First-principles data

crystal & symmetry & functional & result & measured \\
\hline
monoclinic K$_3$Cu$_2$HgF$_9$ & C2 & r2SCAN+U & maximum integrated spin magnetization within an atomic sphere 0.79 Bohr magnetons; energy of the lowest competing magnetic order relative to the lowest altermagnetic order -4.8 meV per magnetic atom & - \\
trigonal Ac$_3$Al$_2$VO$_9$ & P$\bar{3}$m1 & r2SCAN+U & maximum integrated spin magnetization within an atomic sphere 1.51 Bohr magnetons & - \\
rhombohedral NiSc$_2$GeO$_6$ & R3 & r2SCAN+U & maximum integrated spin magnetization within an atomic sphere 1.69 Bohr magnetons & - \\
tetragonal BaAgF$_4$ & I4/mcm & r²SCAN & maximum integrated spin magnetization within an atomic sphere 0.57 Bohr magnetons; energy of the lowest competing magnetic order relative to the lowest altermagnetic order -2.3 meV per magnetic atom & - \\
TlAmSe2 & R-3m & r2SCAN+rVV10 & maximum integrated spin magnetization within an atomic sphere 6.03 Bohr magnetons & - \\
monoclinic Sc$_8$Ga$_2$Bi & C2/m & r²SCAN & maximum integrated spin magnetization within an atomic sphere 0.30 Bohr magnetons & - \\
cubic WCr$_4$Pt & F$\bar{4}$3m & r²SCAN & maximum integrated spin magnetization within an atomic sphere 0.61 Bohr magnetons; mean spin splitting ⟨ΔE$_s$⟩ of the filled bands (topmost 1 eV) 0.123 eV; avg. spin splitting (CBM to CBM + 1 eV) 0.14 eV; maximum current spin polarization 18 % & - \\
La5Co2Sb & I4/mcm & r²SCAN & maximum integrated spin magnetization within an atomic sphere 1.21 Bohr magnetons; energy of the lowest competing magnetic order relative to the lowest altermagnetic order -37 meV per magnetic atom & - \\
orthorhombic GdPtGe$_2$ & Immm & r²SCAN & maximum integrated spin magnetization within an atomic sphere 7.11 Bohr magnetons & - \\
cubic ytterbium arsenide (YbAs) & Fm$\bar{3}$m & r²SCAN & maximum integrated spin magnetization within an atomic sphere 0.47 Bohr magnetons & ordered moment = 0.85 μB (for Yb) \\
cubic Sr$_2$FeTiO$_6$ & Fm$\bar{3}$m & r2SCAN+U & maximum integrated spin magnetization within an atomic sphere 3.55 Bohr magnetons & - \\
tetragonal YMnGa$_6$ & P4/mmm & r²SCAN & maximum integrated spin magnetization within an atomic sphere 3.20 Bohr magnetons & - \\
Hf3ZrMn2 & P4/mmm & r²SCAN & maximum integrated spin magnetization within an atomic sphere 3.55 Bohr magnetons & - \\
tetragonal CeNpO$_2$Te & I4mm & r²SCAN & maximum integrated spin magnetization within an atomic sphere 3.31 Bohr magnetons & - \\
Mn2SiB2 & Cmmm & r²SCAN & maximum integrated spin magnetization within an atomic sphere 2.34 Bohr magnetons & - \\
orthorhombic osmium hexafluoride & - & r2SCAN+rVV10 & maximum integrated spin magnetization within an atomic sphere 0.87 Bohr magnetons; energy of the lowest competing magnetic order relative to the lowest altermagnetic order -6.9 meV per magnetic atom & - \\
monoclinic CaGa$_2$MoO$_6$ & C2/c & r2SCAN+U & maximum integrated spin magnetization within an atomic sphere 1.10 Bohr magnetons & - \\
tetragonal MnPt$_6$Sb & P4/mmm & r²SCAN & maximum integrated spin magnetization within an atomic sphere 4.20 Bohr magnetons & - \\
rhombohedral K$_2$RuTe$_3$O$_{12}$ & R$\bar{3}$m & r²SCAN & maximum integrated spin magnetization within an atomic sphere 1.14 Bohr magnetons & - \\
monoclinic Li$_3$RuO$_4$ & P2/c & r²SCAN & maximum integrated spin magnetization within an atomic sphere 1.44 Bohr magnetons & - \\
trigonal Al$_4$Cr$_2$O$_9$ & P$\bar{3}$c1 & r2SCAN+U & maximum integrated spin magnetization within an atomic sphere 2.41 Bohr magnetons; energy of the lowest competing magnetic order relative to the lowest altermagnetic order -2.3 meV per magnetic atom & - \\
orthorhombic La$_3$ScIn$_2$ & Cmmm & r²SCAN & maximum integrated spin magnetization within an atomic sphere 0.30 Bohr magnetons & - \\
Cs3Ac2US6 & C2/m & r2SCAN+rVV10 & maximum integrated spin magnetization within an atomic sphere 2.62 Bohr magnetons & - \\
tetragonal Ca$_3$PuTe$_4$ & P4/mmm & r2SCAN+rVV10 & maximum integrated spin magnetization within an atomic sphere 5.40 Bohr magnetons & - \\
RaAgF4 & I4/mcm & r²SCAN & maximum integrated spin magnetization within an atomic sphere 0.57 Bohr magnetons; energy of the lowest competing magnetic order relative to the lowest altermagnetic order -2.0 meV per magnetic atom & - \\
Ni$_2$CrO$_2$(BO$_3$) ludwigite & - & r2SCAN+U & maximum integrated spin magnetization within an atomic sphere 2.44 Bohr magnetons; mean spin splitting ⟨ΔE$_s$⟩ of the filled bands (topmost 1 eV) 0.009 eV; avg. spin splitting (CBM to CBM + 1 eV) 0.003 eV; energy of the lowest competing magnetic order relative to the lowest altermagnetic order 2.9 meV per magnetic atom & - \\
monoclinic Sr$_3$CrTi$_2$O$_9$ & C2/m & r2SCAN+U & maximum integrated spin magnetization within an atomic sphere 1.64 Bohr magnetons & - \\
monoclinic VP$_5$O$_{15}$ & P2$_1$/m & r2SCAN+rVV10 & maximum integrated spin magnetization within an atomic sphere 0.72 Bohr magnetons & - \\
NbCrB3 & Cmcm & r²SCAN & maximum integrated spin magnetization within an atomic sphere 1.69 Bohr magnetons & - \\
monoclinic MgAmSi$_2$O$_6$ & C2/c & r²SCAN & maximum integrated spin magnetization within an atomic sphere 6.30 Bohr magnetons & - \\
beta-USi2 & P6/mmm & r²SCAN & maximum integrated spin magnetization within an atomic sphere 2.14 Bohr magnetons & - \\
tetragonal GaCrIrO$_6$ & P4$_2$nm & r2SCAN+U & maximum integrated spin magnetization within an atomic sphere 2.10 Bohr magnetons; energy of the lowest competing magnetic order relative to the lowest altermagnetic order -89 meV per magnetic atom & - \\